According to DD-PBE0, orthorhombic BeSiN2 [Pna21] has a calculated minimum direct band gap of 7.307 eV.
At the r²SCAN level, monoclinic AlAs$_3$Ga$_4$N$_2$ [C2] (external pressure of 8 GPa) shows a calculated minimum direct band gap of 1.452 eV.
According to HSE06+D3, CdAt2 [R-3m] has a calculated minimum direct band gap of 2.377 eV.
According to PBEsol, hexagonal rubidium hydride (RbH) [P6$_3$/mmc] has a calculated minimum direct band gap of 2.583 eV. In experiments on RbH (Fm-3m), the optical gap is 4.91 eV (at an unstated temperature, by optical transmission).